Simulation summary

Crystal	Symmetry	Method	Volume per atom [A^3/atom]	experiment
Tl₄HfS₄	#2	r2SCAN+rVV10	26.2	volume = 26.25 Å³/atom (296 K, diffraction)